Simulation summary

When ordered In0.5GaAl0.5O3 (space group R3, no. 146) (+2% biaxial strain in the (0001) plane) is calculated with GGA-PBE, the computed energy band gap is 2.11 eV.

We ran r²SCAN on α-WB (space group I41/amd) and found that its DOS within ~0.2 eV of EF is 0.280 states/eV per atom.

When WTaN2 (space group P4/mmm, no. 123) (on the lattice of TaNbN2) is calculated with optB88-vdW, the computed energy band gap is 0.00 eV.

When MoW2Ta2N5 (space group C2, no. 5) is calculated with PET-OMat-S (machine-learned potential), the ΔHf is -0.66 eV per atom.

When NbHf5N6 (space group P-3m1, no. 164) is calculated with TPSS (remark: doubtful: it includes the strain energy of another functional's geometry), the ΔHf is -1.73 eV per atom.

As measured, unstrained Mn2Ca3O7 (Cmcm) has a volume of 11.21 Å³/atom (diffraction). We ran GGA-PBE on Mn2Ca3O7 (space group Cmcm, no. 63) (-3.6% uniaxial strain along [001]) and found that its volume is 11.2 Å^3/atom.

When Hf3N2O3 (space group Cmcm, no. 63) (-1.5% uniaxial strain along [100]) is calculated with PET-MAD-S 1.6 (machine-learned potential), the strain energy Es is 2.287 meV per atom and the uniaxial stress (tension positive) is -3.383 GPa.

We ran MACE-MPA-0 (machine-learned potential) on B5N2P2As (space group Cm) and found that its bulk modulus K is 187 GPa.

We ran PBE+D3(BJ) on MgZnCl4 (space group C2/m) (-1.6% biaxial strain in the (100) plane) and found that its d_max from Cl to its first coordination shell is 2.485 Å and its out-of-plane strain normal to (100) is 1.012 %.

We ran DFT-LDA on AlSc3O6 (space group R-3, no. 148) and found that its computed energy band gap is 4.05 eV.

We ran rSCAN on AuCrO2 (space group R-3m) (remark: not the ground state) and found that its magnetization M is 0.75 μ_B/atom.

When SnHfGe4Si2O16 (space group C2/m, no. 12) (+1.5% shear strain between [001] and [010]) is calculated with HSE06@PBE, the computed energy band gap is 4.02 eV.

When Sn3TiS3Se5 (space group P3m1, no. 156) (+1% biaxial strain in the (0001) plane, other dimensions held) is calculated with r²SCAN (remark: doubtful), the CBM effective mass is 0.43 m₀.

We ran DFT-LDA on Al2RhIr (space group P4/mmm, no. 123) and found that its volume is 13.0 Å^3/atom.

When Na6SiTe (space group Pmmm, no. 47) is calculated with GGA-PBEsol, the volume is 37.2 Å^3/atom.

Experiment gives unstrained MnPt (P4/mmm) an ordered moment of 4.3 μB (powder, for Mn, 295 K, neutron diffraction). We ran GGA-PBE on CuAu-I-type MnPt (+3% shear strain between [100] and [001]) and found that its DOS within ~0.4 eV of EF is 0.547 states/eV per atom, its largest local spin magnetic moment μ_spin is 3.519 Bohr magnetons, its strain energy Es is 4.798 meV per atom and its shearing stress is 3.499 GPa.

When TaAsCl (space group R3m) (at 1 GPa) is calculated with PBE+D3(BJ), the relative volume variation is -1.915 %.

Measurements on SrO (Fm-3m) find a volume of 17.18 Å³/atom (diffraction). We ran GGA-PBEsol on rock salt strontium oxide (space group Fm-3m, no. 225) and found that its volume is 16.9 Å^3/atom.

When Pd2IrTiSi4 (space group Pm, no. 6) (+2% biaxial strain in the (001) plane, other dimensions held) is calculated with DFT-LDA, the DOS within ~0.2 eV of EF is 0.309 states/eV per atom.

We ran GGA-PBE on CuAu-ordered GaAs0.5P0.5 (+1% biaxial strain in the (001) plane) (remark: without LO-TO splitting) and found that its maximum zone-center phonon frequency (no LO-TO splitting) is 326 cm^-1.

We ran MACE-MPA-0 (machine-learned potential) on ordered Ta0.25Nb0.75C (space group R-3m, no. 166) and found that its bulk modulus K is 346 GPa.

We ran PBE+D3(BJ) on ordered MoS0.25Se1.25Te0.5 (space group Pm, no. 6) (-1.5% uniaxial strain along [010]) and found that its a-axis length is 5.751 Å, its cell parameter along the b axis is 3.261 Å, its cell parameter along the c axis is 12.90 Å, its crystal density is 7.313 g cm⁻³, its average distance from each atom to its closest neighbor is 2.522 Å and its shortest center-to-vertex distance in the Se coordination polyhedron is 2.521 Å.

When LaAlPb (space group I41md) is calculated with r2SCAN+D3(BJ), the DOS within ~0.2 eV of EF is 0.346 states/eV per atom.

When MoTa5C6 (space group C2/m, no. 12) is calculated with PET-OMat-S (machine-learned potential), the bulk modulus K is 322 GPa.

When ordered NbSe1.5Te0.5 (space group P3m1, no. 156) is calculated with PBE+D3(BJ), the DOS within ~0.4 eV of EF is 0.633 states/eV per atom.

When L12 Ni3Ge is calculated with vdW-DF2, the volume is 12.5 Å^3/atom.

We ran AM05 on NbZrSr2O6 (space group P4/mmm, no. 123) (started as P4/mmm) and found that its DOS within ~0.2 eV of EF is 0.209 states/eV per atom.

When CGeSi14 (space group P-42m, no. 111) is calculated with PET-OMAD-S (machine-learned potential) (remark: without LO-TO splitting), the maximum zone-center phonon frequency (no LO-TO splitting) is 618 cm^-1.

We ran GGA-PBE on ZnMg2O3 (space group C2/m, no. 12) (-1.5% biaxial strain in the (001) plane) and found that its volume is 9.6 Å^3/atom.

We ran GFN1-xTB (tight binding) on ordered Zr0.25Ti0.75O2 (space group P-4m2, no. 115) (at 4 GPa) and found that its volume is 10.6 Å^3/atom.

We ran GGA-PBEsol on MgGeSb2 (space group Pna21, no. 33) and found that its volume is 31.2 Å^3/atom.

We ran r²SCAN on InNbO4 (indium niobate) (space group Cmmm, no. 65) (on the lattice of BiNbO4) and found that its harmonic mean of the directional hole effective masses is 2.350 m₀.